Simulation summary

ordered CdS0.25Se0.25Te0.5 in No. 6 by revPBE+D3(BJ) -> E<sub>form</sub> -0.41 eV per atom
rhombohedral NiRuSi<sub>4</sub> in R-3m by PBEsol -> length of lattice vector a 3.860 Å, c 19.38 Å, crystal density 5.421 g/cc, mean NN distance 2.351 Å
monoclinic Sn<sub>2</sub>Cu<sub>5</sub>Ag in Pm by optB88-vdW (remark: doubtful) -> average DOS within approximately ±0.2 eV of the Fermi level 0.275 states/eV per atom
hexagonal Cu<sub>6</sub>PtCo in P-6m2 by PBEsol -> E<sub>form</sub> 0.06 eV per atom
triclinic CoY<sub>6</sub>Br<sub>10</sub> in P-1, -3% [100] uniaxial strain, lateral dimensions fixed by PBE -> max. atomic spin moment m<sub>s</sub> 0.148 Bohr magnetons
tetragonal Al<sub>2</sub>NiTa in I4/mmm by WC -> average DOS within approximately ±0.2 eV of the Fermi level 0.867 states/eV per atom, average Fermi velocity 2.577 10⁵ m/s
CdZnGa4O8 in F-43m, at 20 GPa by PBEsol -> length of lattice vector a 8.248 Å, crystal density 6.920 g/cc, mean NN distance 1.942 Å, d<sub>min</sub>(O–first shell) 1.933 Å, longest O–X distance (X = first-shell neighbor) 2.031 Å, ΔV/V -8.726 %
tetragonal FeLi<sub>2</sub>Te<sub>2</sub> in P-4m2, ferromagnetic by r²SCAN (remark: doubtful: it includes the strain energy of another functional's geometry) -> E<sub>form</sub> -0.65 eV per atom
hexagonal Co<sub>6</sub>AlTa in P-6m2 by MS2 -> magnetization M 0.79 Bohr magnetons per atom
MnPtAl4 in I422, on the lattice of MnCuAl4 by PBE -> mean NN distance 2.550 Å, mean bond length between the Pt site and its 10 nearest neighbours 2.565 Å
cubic SnBaO<sub>3</sub> in Pm-3m by LAK -> shear modulus (VRH average) 102.0 GPa, Young's modulus (Voigt–Reuss–Hill average) 251.6 GPa, stiffness matrix element C11 280.8 GPa, stiffness matrix element C12 95.49 GPa, stiffness matrix element C44 108.7 GPa [measured: shear modulus = 99.9 GPa (polycrystal, 95% dense, ultrasonic pulse-echo), Young's modulus = 244 GPa (powder, ultrasonic pulse-echo)]
tetragonal ZrPbO<sub>3</sub> in P4mm, +1.5% (001) biaxial strain by MACE-MPA-0 (machine-learned potential) -> ΔE vs. the undeformed cell 3.601 meV/atom, mean in-plane normal stress in the tension-positive convention 2.603 GPa